With GGA-PBE, we obtain for cubic SrTiO₃ (No. 221) a lowest optical-branch frequency at the BZ center (negative for an imaginary mode) of -131.1 cm^-1 and a ⟨ε∞⟩ of 6.336. As measured, it has an electronic permittivity of 5.1 (cubic perovskite, single crystal, ellipsometry). With PET-MAD-S 1.6 (machine-learned potential), we obtain for Mg5S3Se2 (R3m) a lowest optical-branch frequency at the BZ center (negative for an imaginary mode) of 41.22 cm^-1.